First-principles data

Li(H2SeO3)(HSeO3) (space group Pc) by r²SCAN => a-axis lattice constant 5.457 Å, unit-cell edge length b 7.931 Å, cell parameter along the c axis 7.125 Å, beta 122.78 °
1:2 ordered perovskite barium magnesium tantalum oxide by GGA-PBEsol => a-axis lattice constant 5.754 Å, cell parameter along the c axis 7.071 Å [lab value: a = 5.782, c = 7.067 Å (trigonal)]
LiOH (space group P4/nmm) by LDA => a-axis lattice constant 3.422 Å, cell parameter along the c axis 4.067 Å [lab value: a = 3.56 Å (PbO type)]
calcite-type gallium orthoborate by revPBE+D3 => a-axis lattice constant 4.621 Å, cell parameter along the c axis 14.308 Å [lab value: a = 4.566, c = 14.176 Å (single crystal, 100 K, single-crystal X-ray diffraction)]
L12 ZrRh3 (space group Pm-3m, #221) by GGA-PBEsol => a-axis lattice constant 3.904 Å [lab value: a = 3.92 Å (diffraction)]
Rh2 Sn1 V1 (space group I4/mmm, #139) by revPBE => a-axis lattice constant 4.110 Å, cell parameter along the c axis 7.412 Å [lab value: a = 4.062, c = 7.291 Å (diffraction)]
A15 Ti3Ir (space group Pm-3n) by MS2 => a-axis lattice constant 4.985 Å [lab value: a = 5.01 Å (A15)]
orthorhombic Sb2Se3 (space group Pnma) by LDA => a-axis lattice constant 11.533 Å, unit-cell edge length b 3.955 Å, cell parameter along the c axis 11.222 Å [lab value: a = 11.788, b = 3.979, c = 11.635 Å (300 K, powder XRD, on the paper's own axes)]
Eu1 Ge3 Ir1 (space group I4mm, #107) by rVV10 => a-axis lattice constant 4.510 Å, cell parameter along the c axis 10.201 Å [lab value: a = 4.43, c = 10.041 Å (tetragonal BaNiSn3-type, powder XRD)]
InGaO3 II by GGA-PBEsol => a-axis lattice constant 3.326 Å, cell parameter along the c axis 12.050 Å [lab value: a = 3.31, c = 12.039 Å (database record of J. Inorg. Nucl. Chem. 30)]
tungsten(VI) oxytetrafluoride (space group P-1, #2) by r²SCAN => a-axis lattice constant 5.097 Å, unit-cell edge length b 8.673 Å, cell parameter along the c axis 8.701 Å, interaxial angle alpha 112.23 °, beta 93.54 °, lattice angle γ 93.78 °
gallium bromide (space group P21/c, #14) by LAK => a-axis lattice constant 8.912 Å, unit-cell edge length b 5.614 Å, cell parameter along the c axis 11.032 Å, beta 107.73 °
tetraberyllium boride (space group P4/nmm, #129) by SCAN => a-axis lattice constant 3.342 Å, cell parameter along the c axis 7.009 Å [lab value: a = 3.369, c = 7.05 Å (diffraction)]
Re4 Si7 (space group Cm, #8) by r²SCAN0 => a-axis lattice constant 23.020 Å, unit-cell edge length b 3.116 Å, cell parameter along the c axis 8.241 Å, beta 92.85 °
Br2 Hg3 Se2 (space group C2/m, #12) by B3LYP (remark: it relaxed far from the starting structure) => a-axis lattice constant 20.092 Å, unit-cell edge length b 9.852 Å, cell parameter along the c axis 9.755 Å, beta 90.54 ° [lab value: a = 17.529, b = 9.408, c = 9.775 Å (on the paper's own axes)]
chromium gallium carbide (space group P63/mmc, #194) by r²SCAN+D4 => a-axis lattice constant 2.953 Å, cell parameter along the c axis 12.424 Å [lab value: a = 2.88, c = 12.61 Å (MAX phase)]
orthorhombic perovskite sodium trifluoromanganate by r²SCAN+D4 => a-axis lattice constant 5.737 Å, unit-cell edge length b 7.936 Å, cell parameter along the c axis 5.482 Å [lab value: a = 5.747, b = 8.004, c = 5.548 Å (diffraction, on the paper's own axes)]
ThSi (space group Pnma) by rVV10 => a-axis lattice constant 8.008 Å, unit-cell edge length b 4.173 Å, cell parameter along the c axis 5.952 Å [lab value: a = 7.88, b = 4.15, c = 5.89 Å (diffraction, on the paper's own axes)]
B2 YMg (space group Pm-3m, #221) by revTPSS => a-axis lattice constant 3.784 Å [lab value: a = 3.76 Å (CsCl type)]
Dy2S3 (space group Pnma) by vdW-DF2 => a-axis lattice constant 7.549 Å, unit-cell edge length b 3.958 Å, cell parameter along the c axis 15.518 Å [lab value: a = 7.284, b = 3.881, c = 15.143 Å (diffraction, on the paper's own axes)]
alpha-antimony(III,V) oxide by r²SCAN => a-axis lattice constant 5.452 Å, unit-cell edge length b 4.832 Å, cell parameter along the c axis 11.839 Å [lab value: a = 5.444, b = 4.809, c = 11.769 Å (cervantite (orthorhombic), 300 K, powder XRD full-profile refinement, on the paper's own axes)]
rock-salt vanadium(III) nitride by HSE06+D3 => a-axis lattice constant 4.131 Å [lab value: a = 4.137 Å (fcc)]
Pb1 Pd3 (space group Pm-3m, #221) by GGA-PBEsol => a-axis lattice constant 4.038 Å [lab value: a = 4.031 Å (296 K, powder XRD)]
V2GeC (space group P63/mmc) by r²SCAN => a-axis lattice constant 3.003 Å, cell parameter along the c axis 12.023 Å [lab value: a = 3, c = 12.25 Å (MAX phase)]
Lu5 Sn3 (space group P63/mcm, #193) by PBE+D3 => a-axis lattice constant 8.675 Å, cell parameter along the c axis 6.277 Å
Cd1 Cs1 Se3 Tb1 (space group Cmcm, #63) by r²SCAN+D4 => a-axis lattice constant 4.267 Å, unit-cell edge length b 15.977 Å, cell parameter along the c axis 11.131 Å [lab value: a = 4.261, b = 15.832, c = 11.11 Å (153 K, diffraction, on the paper's own axes)]
cubic mercury difluoride by vdW-DF3-opt2 => a-axis lattice constant 5.578 Å [lab value: a = 5.54 Å (fluorite type)]
strontium dihydroxide (space group Pnma, #62) by GGA-PBE => a-axis lattice constant 10.068 Å, unit-cell edge length b 3.961 Å, cell parameter along the c axis 6.076 Å
BaV2O6·H2O (space group P212121, #19) by BLYP (remark: it relaxed far from the starting structure) => a-axis lattice constant 7.554 Å, unit-cell edge length b 9.229 Å, cell parameter along the c axis 10.758 Å
B1 Bi3 O9 Te1 (space group P63, #173) by vdW-DF3-opt2 => a-axis lattice constant 8.844 Å, cell parameter along the c axis 5.797 Å [lab value: a = 8.751, c = 5.898 Å (293 K, diffraction)]
strontium tetraborate (space group Pmn21, #31) by PBE0 => a-axis lattice constant 10.725 Å, unit-cell edge length b 4.423 Å, cell parameter along the c axis 4.231 Å [lab value: a = 10.711, b = 4.427, c = 4.235 Å (diffraction, on the paper's own axes)]
elemental erbium (space group P63/mmc, #194) by HSE06+D3 => a-axis lattice constant 3.504 Å, cell parameter along the c axis 5.605 Å [lab value: a = 3.559, c = 5.587 Å (diffraction)]